Computed values

With r2SCAN+U, we obtain for PdNiO3 [R3c] a volume per atom of 10.2 Å^3/atom. With HSE06, we obtain for langbeinite sulfate of potash magnesia a volume per atom of 13.1 Å^3/atom. In experiments on it, the volume is 12.84 Å³/atom (diffraction). With r2SCAN, we obtain for Ti8NbGa2SbH3 [P4/mmm] a volume per atom of 13.6 Å^3/atom. Calculations on Ni2LiP2 [I4/mmm] with r2SCAN yield a volume per atom of 12.7 Å^3/atom. In experiments on it, the volume is 13.04 Å³/atom (diffraction). With r2SCAN, we obtain for Re2WV5Th3Lu5B32 [Pm] a volume per atom of 10.3 Å^3/atom. With HSE06, we obtain for zircon-type cerium(IV) silicate a volume per atom of 12.5 Å^3/atom. Experiment gives CeSiO4 (I41/amd) a volume of 12.49 Å³/atom (diffraction). Calculations on Ac8Sn4O3 [Pmm2] with r2SCAN+rVV10 yield a volume per atom of 31.3 Å^3/atom. Calculations on AlNbO3 [P-6m2] with r2SCAN yield a volume per atom of 10.2 Å^3/atom. Calculations on Al3ErSrSiO3N4 [P63mc] with r2SCAN yield a volume per atom of 12.2 Å^3/atom. With r2SCAN+U, we obtain for VO2 [Pbca] a volume per atom of 10.3 Å^3/atom. When VO2 (P21/c) is measured, the volume is 9.79 Å³/atom (diffraction). Calculations on Li2BeSnTe4 [Pc] with r2SCAN+rVV10 yield a volume per atom of 29.3 Å^3/atom. With r2SCAN, we obtain for PdFeP [Pnma] a volume per atom of 12.6 Å^3/atom. With HSE06, we obtain for Cu2AgAsS4 [I-42m] a volume per atom of 19.8 Å^3/atom. With r2SCAN+rVV10, we obtain for TaAuAg2S4 [Pmn21] a volume per atom of 21.8 Å^3/atom. With r2SCAN, we obtain for TiO2 [C2/m] a volume per atom of 13.0 Å^3/atom. When TiO2 (P42/mnm) is measured, the volume is 10.41 Å³/atom (diffraction). Calculations on Ag2BeSiTeSe3 [P1] with r2SCAN yield a volume per atom of 23.7 Å^3/atom. Calculations on InNi2Pa2 [P4/mbm] with r2SCAN yield a volume per atom of 19.5 Å^3/atom. With r2SCAN, we obtain for HgSiSb2 [I-42d] a volume per atom of 30.3 Å^3/atom. Calculations on MgSr2TeO6 [C2/m] with r2SCAN yield a volume per atom of 12.4 Å^3/atom. With r2SCAN, we obtain for SnLu3Se2 [Immm] a volume per atom of 24.6 Å^3/atom. Calculations on Cs2GeSi [I-4c2] with r2SCAN yield a volume per atom of 38.4 Å^3/atom. Calculations on lead iron tantalate [I4mm] with r2SCAN+U yield a volume per atom of 13.3 Å^3/atom. With r2SCAN, we obtain for Al3PtLa [I4mm] a volume per atom of 20.4 Å^3/atom. With PBEsol, we obtain for Ag3Cs7 [P-3m1] a volume per atom of 79.3 Å^3/atom.